Task: estimate the r2SCAN result for Os3Be2Si4 (space group Fddd).
Answer: volume per atom 12.0 Å³/atom

Task: estimate the r2SCAN+U result for Co3PdF12 (space group P-1).
Answer: mass per unit volume 4.41 g cm⁻³ and formation energy ΔE$_{cp}$ relative to the most competing phases 5 meV atom⁻¹

Task: estimate the PBE result for Cs2KVF6 (space group Fm-3m).
Answer: calculated bandgap 0.34 eV

Q: What does r2SCAN+rVV10 give for SiCCl$_2$F$_6$ (space group P2$_1$)?
A: The ΔE$_f$ is -2.26 eV atom⁻¹.

Task: estimate the HSE06 result for half-Heusler SnAuHo (remark: 4f levels left out).
Answer: calculated direct band gap 1.50 eV

Task: estimate the r2SCAN result for Rb2NaHoF6 (space group I4/m).
Answer: volume per atom 17.0 Å³/atom

Task: estimate the r2SCAN+rVV10 result for TlGdS2 (space group R-3m).
Answer: net magnetization 0.00 μ_B/atom

Q: What does HSE06 give for FeF$_4$ (space group I4$_1$md)?
A: The net magnetization is 0.00 μ_B/atom.

Q: What does r2SCAN give for NbGa$_4$O$_8$ (space group C2/m)?
A: The highest magnetic moment on any atom is 0.26 Bohr magnetons, the magnetisation μ$_{0M}$ is 0.00 T and the energy of the lowest non-ferromagnetic order relative to the ferromagnetic state is -22 meV per magnetic atom.

Task: estimate the r2SCAN+rVV10 result for Nb$_2$TlO$_4$N (space group P2$_1$/m).
Answer: mass per unit volume 6.25 g cm⁻³, formation energy ΔE$_{cp}$ relative to the most competing phases 52 meV atom⁻¹ and cohesive energy 6.20 eV atom⁻¹

Q: What does r2SCAN+D4 give for P4O6 (space group Fd-3m)?
A: The volume per atom is 17.1 Å³/atom.
Experiment gives P4O6 (P21/m) a volume of 16.60 Å³/atom (diffraction).

Q: What does r2SCAN give for TiCsF$_4$ (space group P4/mmm)?
A: The highest magnetic moment on any atom is 0.68 Bohr magnetons, the magnetisation μ$_{0M}$ is 0.00 T and the energy of the lowest non-ferromagnetic order relative to the ferromagnetic state is -32 meV per magnetic atom.

Q: What does PBEsol+U+V (U and V by linear response) give for MnPO$_4$ (space group P2$_1$/c) (element: Mn)?
A: The maximum local magnetic moment (PBEsol+U+V) is 3.35 Bohr magnetons.

Task: estimate the HSE06 result for Pb4SbF11 (space group I4).
Answer: calculated bandgap 5.76 eV

Task: estimate the r2SCAN+U result for MnCaO$_2$ (space group Pmmn).
Answer: mass per unit volume 4.29 g cm⁻³

Q: What does PBE give for B2 LuIr (space group Pm-3m)?
A: The mass per unit volume is 16.08 g cm⁻³, the cohesive energy is 6.64 eV atom⁻¹ and the density of states at the Fermi level is 0.36 per eV per atom.

Q: What does r2SCAN give for SnMn$_2$Se$_4$ (space group Cmmm)?
A: The Se-p weight at the VB edge is 75 %.

Q: What does r2SCAN give for Sn$_3$Al$_2$Cs$_2$O$_{10}$ (space group C2/m)?
A: The ΔE$_f$ is -2.21 eV atom⁻¹.

Task: estimate the PBE result for HfZnF$_6$ (space group R-3).
Answer: calculated direct band gap 6.63 eV

Task: estimate the HSE06 result for Cs$_2$NSe$_6$ (space group P-1).
Answer: calculated direct band gap 1.81 eV

Task: estimate the r2SCAN result for LiGeIrO$_4$ (space group Imma).
Answer: calculated bandgap 0.71 eV

Task: estimate the PBE result for AlCuMg$_2$Ge$_2$ (space group P-4m2).
Answer: bulk modulus 68 GPa

Task: estimate the r2SCAN+rVV10 result for FeK$_2$Cl$_5$ (space group C2/c).
Answer: calculated bandgap 1.99 eV

Task: estimate the r2SCAN+U result for TiF2 (space group P42/mnm) (remark: the magnetic order is undecided).
Answer: highest magnetic moment on any atom 1.40 Bohr magnetons and magnetisation μ$_{0M}$ 0.58 T